Calculated properties

## ferroelectric LiTaO3 (R3c, rhombohedral), uniaxial [0001] strain of +1.5%
HSE results
calculated smallest valence-to-conduction band gap at the same k-point: 4.876 eV
experiment: unstrained LiTaO3 (R3c): smallest direct gap = 4.9 eV (298 K)

## LaLuCu2O2Se2 (P4mm, tetragonal)
PBEsol+D3(BJ) results
calculated smallest valence-to-conduction band gap at the same k-point: 0.934 eV

## GeS (Cmc2_1, orthorhombic)
PBE0 results
calculated smallest valence-to-conduction band gap at the same k-point: 2.237 eV
experiment: GeS (Pnma): smallest direct gap = 1.6 eV (single crystal, room-temperature absorption)

## PbLaKSeTe2 (Cmcm, orthorhombic)
vdW-DF-cx results
calculated smallest valence-to-conduction band gap at the same k-point: 0.977 eV

## vacancy-ordered double perovskite Cs2PtBr6 (Fm-3m)
HSE results
calculated smallest valence-to-conduction band gap at the same k-point: 2.409 eV
experiment: optical gap = 1.88 eV (powder)

## magnesium silver titanium selenide MgAg2TiSe4 (I-4, tetragonal), [110], [001] shear strain component = +1.5%
TPSSh results
calculated smallest valence-to-conduction band gap at the same k-point: 2.149 eV

## Ga2AlN2As (Cm, monoclinic)
HSE results
remark: doubtful
calculated smallest valence-to-conduction band gap at the same k-point: 0.332 eV

## Ba2CdB2O6 (C2/m), +1% uniaxial strain along [010]
HSE results
calculated smallest valence-to-conduction band gap at the same k-point: 5.067 eV

## CuC2NH2Br (P-1, triclinic), +2.4% (010) biaxial strain, out-of-plane dimension fixed
DSH+SOC results
calculated smallest valence-to-conduction band gap at the same k-point: 3.965 eV

## B4P2AsSb (Amm2, orthorhombic), at a pressure of 2.5 GPa
HSE results
calculated smallest valence-to-conduction band gap at the same k-point: 1.401 eV

## Sr4O3F2 (C2/m, monoclinic)
DD-RSH-CAM results
calculated smallest valence-to-conduction band gap at the same k-point: 7.090 eV

## wurtzite MgTe
HSE results
calculated smallest valence-to-conduction band gap at the same k-point: 3.295 eV
experiment: band gap = 3.49 eV (β, wurtzite, direct)

## Mg2Cd4S3Se3 (Cm, monoclinic), same cell size and shape as Mg2Pb4S3Se3
HSE results
calculated smallest valence-to-conduction band gap at the same k-point: 1.390 eV

## Pb3Sn2S2Se3 (R3m)
LC-ωPBE results
calculated smallest valence-to-conduction band gap at the same k-point: 4.351 eV

## Ga5PAs4 (I-4, tetragonal)
PBE0 results
calculated smallest valence-to-conduction band gap at the same k-point: 2.224 eV
experiment: Ga5PAs4 (alloy, F-43m): band gap = 1.62 eV (300 K)

## rutile HfO2
GGA-PBEsol results
calculated smallest valence-to-conduction band gap at the same k-point: 3.886 eV
experiment: HfO2 (monoclinic, P21/c): smallest direct gap = 5.61 eV (powder, 300 K, diffuse reflectance)

## zinc blende SiGe (F-43m, cubic), at a pressure of 1.5 GPa
r²SCAN results
calculated smallest valence-to-conduction band gap at the same k-point: 2.326 eV

## hexagonal diamond Si (P6_3/mmc, hexagonal), uniaxial [0001] strain of +1%
HSE12 results
calculated smallest valence-to-conduction band gap at the same k-point: 2.135 eV
strain energy: 1.339 meV atom⁻¹
uniaxial stress σ (positive in tension): 2.188 GPa
experiment: unstrained Si (crystalline silicon, Fd-3m): smallest direct gap = 3.35 eV (E0' transition)

## Rb2NbO3F (I4mm, tetragonal)
HSEsol results
calculated smallest valence-to-conduction band gap at the same k-point: 3.835 eV

## scandium aluminum nitride Sc3Al2N5 (R-3m, rhombohedral), +1% equibiaxial strain in (0001)
GW (G0W0 from r²SCAN) results
calculated smallest valence-to-conduction band gap at the same k-point: 2.852 eV

## zinc telluride ZnTe (F-43m, cubic), -1% equibiaxial strain in (001)
r²SCAN+D3(BJ)+SOC results
calculated smallest valence-to-conduction band gap at the same k-point: 1.624 eV
experiment: unstrained ZnTe (cubic, F-43m): band gap = 2.26 eV (300 K)

## ScAlO3 (P21/m), +3% biaxial strain in the (100) plane
SCAN0 results
calculated smallest valence-to-conduction band gap at the same k-point: 7.669 eV

## B4PAs2Sb (Pmm2, orthorhombic)
HSE results
calculated smallest valence-to-conduction band gap at the same k-point: 1.419 eV
directionally averaged hole effective mass (harmonic mean): 0.258 m_e

## FrNa2AsS4 (I-42m, tetragonal), +2.25% equibiaxial strain in (100)
r²SCANh results
calculated smallest valence-to-conduction band gap at the same k-point: 3.225 eV